Compound; Symmetry; Case; experiment; Functional; Remark; Result
SrMo6S8; R-3; P substituting for S (3-fold site), 1 in 16; -; r2SCAN+SOC; -; density of states N(E) averaged over approximately E_F ± 0.4 eV 0.473 states/eV per atom
barium strontium oxide Ba2SrO3; Fddd; O-site N (site 1 of 2), 1 out of 12; -; HSE06 hybrid DFT; doubtful: differences from other cells or methods may come from unequal k-meshes, smearings or other settings; largest atomic spin magnetic moment 0.847 μB
MgLaPd4In2; R-3m; (11-20) surface, 6.8 Å film; -; DFT (PBEsol); -; work function φ 3.97 eV
orthorhombic Cu3AsS4; -; Cu-site In (site 2 of 2), 1 out of 12; -; SOGGA; doubtful: it includes the strain energy of another functional's geometry; substitution energy E_sub 0.46 eV
Zr2AlC; R-3m; neutral Al vacancy, 28-atom cell; -; HISS; -; density of states N(E) averaged over approximately E_F ± 0.4 eV 0.297 states/eV per atom
GaAlSeS; P-3m1; -; -; MN12-SX; -; "theoretical widest gap in the density of states around E_F 2.021 eV; theoretical gap between the highest occupied and lowest unoccupied levels 2.021 eV"
Sr2SnS3Se; Ama2; neutral H interstitial, 28-atom cell; -; vdW-DF2; -; "total spin moment per cell 1 μB; largest atomic spin magnetic moment 0.202 μB"
Mg2Cd2SeTe3; Pm; -; -; vdW-DF3-opt2; -; electron effective mass m* 0.13 m_e
L12 ScRh3; -; -; volume = 14.93 Å³/atom (diffraction); PET-OMat-S (machine-learned potential); -; average volume per atom 15.1 A^3/atom
TaZnAl2; P4/mmm; neutral Ta vacancy, 32-atom cell; -; BEEF-vdW; -; density of states N(E) averaged over approximately E_F ± 0.4 eV 0.335 states/eV per atom
β-KP2BiSe6; -; neutral Bi on the Se site (site 5 of 6), 40 atoms per supercell; -; DFT (PBEsol); doubtful; theoretical widest gap in the density of states around E_F 0.761 eV
intermetallic IrRh2Al8; P1; neutral vacant Al site (site 4 of 8), 33 atoms per supercell; -; DFT (PBEsol); -; density of states N(E) averaged over approximately E_F ± 0.4 eV 0.352 states/eV per atom
CrAl3; I4/mmm; W substituting for Cr, 1 in 8; -; r2SCAN meta-GGA; -; "density of states N(E) averaged over approximately E_F ± 0.4 eV 0.289 states/eV per atom; degree of spin polarisation around E_F -12.44 %; total spin moment per cell 1.142 μB; largest atomic spin magnetic moment 2.980 μB"
In3AlAs3Sb; Pmm2; neutral Al on the Sb site, 32 atoms per supercell; -; HSE06 hybrid DFT; doubtful: the moment doesn't fit the electron count, so bands are partly filled on this k-mesh; "theoretical gap between the highest occupied and lowest unoccupied levels 0.000 eV; total spin moment per cell 1 μB; largest atomic spin magnetic moment 0.169 μB"
intermetallic La3IrAu(110); Cmcm; 11.9 Å thick; -; HSE06 hybrid DFT; -; theoretical bandgap energy 0.00 eV
yttrium cobalt zinc germanide Y2Co3ZnGe4; P-4m2; neutral vacant Co site (5-fold site), 30-atom cell, μ_i = μ_i(pure element); -; MACE-MPA-0 (machine-learned potential); -; energy of formation 0.54 eV